## LiLuTe2 (No. 164)
r2SCAN results
E_form: -1.46 eV atom⁻¹

## CaNiSi (Pnma)
r2SCAN results
bulk elastic modulus: 87 GPa

## Ba2BiNbO6 (Cmc21)
PBE results
E_form: -2.48 eV atom⁻¹

## BeScAlS4 (P21/c)
r2SCANh results
calculated band gap: 2.41 eV

## PtI2 (platinum(II) iodide) (No. 148)
an optimally tuned hybrid with spin-orbit coupling results
calculated band gap: 2.13 eV

## K2TiSiO5 (No. 12)
r2SCAN results
D_calc: 2.38 g/cm³
decomposition energy (negative if stable): 40 meV per atom
cohesive energy (E_coh): 5.60 eV atom⁻¹

## K2Cr3F9 (P1)
r2SCAN+U results
E_form: -2.93 eV atom⁻¹

## BaSn(PO4)2 (C2/m)
PBE results
volume per atom: 14.8 Å³ per atom
experiment: volume = 14.13 Å³/atom (293 K, diffraction)

## Na2Ni(SO4)F2 (No. 12)
r2SCAN results
D_calc: 3.20 g/cm³
decomposition energy (negative if stable): 42 meV per atom
cohesive energy (E_coh): 4.31 eV atom⁻¹

## Na2CdGe2S6 (No. 9)
r2SCANh results
calculated direct band gap: 3.47 eV
D_calc: 3.08 g/cm³
decomposition energy (negative if stable): -3 meV per atom
experiment: density = 3.121 g/cm³ (monoclinic, calculated from X-ray cell)

## Cs2KLaF6 (I4/m)
r2SCAN results
D_calc: 4.11 g/cm³
decomposition energy (negative if stable): 21 meV per atom
cohesive energy (E_coh): 4.68 eV atom⁻¹

## Li5Al3Mo2O10 (No. 36)
r2SCAN+U results
maximum on-site magnetic moment: 1.55 μB
saturation magnetisation μ_0M_s: 0.00 T
energy by which FM order is favored over the best competing order: -679 meV per magnetic atom

## U3Cu4P4N2 (I4/mmm)
r2SCAN results
remark: the magnetic order is undecided
net magnetization: 0.36 Bohr magnetons per atom

## MgS2O7 (magnesium pyrosulfate) (No. 5)
HSE06 results
calculated direct band gap: 8.01 eV
D_calc: 2.74 g/cm³
decomposition energy (negative if stable): 33 meV per atom

## Mn7In2O10 (No. 160)
r2SCAN+U results
maximum on-site magnetic moment: 4.06 μB
saturation magnetisation μ_0M_s: 0.23 T
abs((N_↑ − N_↓)/(N_↑ + N_↓)) at EF: 47 %
energy by which FM order is favored over the best competing order: -62 meV per magnetic atom

## NaBa2IO6 (No. 225)
HSE06 results
calculated direct band gap: 4.45 eV

## Hf3Pt4Sb4 (I-42m), start: r²SCAN
GW (G0W0 from r2SCAN) results
calculated band gap: 1.23 eV

## Na2MnGeS4 (I-4)
r2SCAN results
volume per atom: 23.6 Å³ per atom

## RbCuS (No. 63)
PBE results
E_form: -0.75 eV atom⁻¹

## Mn3Ni4Al (No. 123)
r2SCAN results
bulk elastic modulus: 159 GPa

## HfCoAs (No. 216)
r2SCAN results
net magnetization: 0.00 Bohr magnetons per atom

## K2Ni2CoF9 (No. 156)
r2SCAN+U fit to orders results
spin-wave bandwidth from exchange constants fitted to magnetic orderings: 114 meV
Weiss constant from a fit to ordered spin states: -422 K
magnon velocity from energy mapping: 25.8 km s⁻¹
T_N^MF (total-energy mapping): 439 K

## Pt3BrCl5 (No. 4)
HSE06 results
calculated band gap: 2.33 eV

## CsAu2P (I41/amd)
r2SCAN+rVV10 results
E_form: -0.44 eV atom⁻¹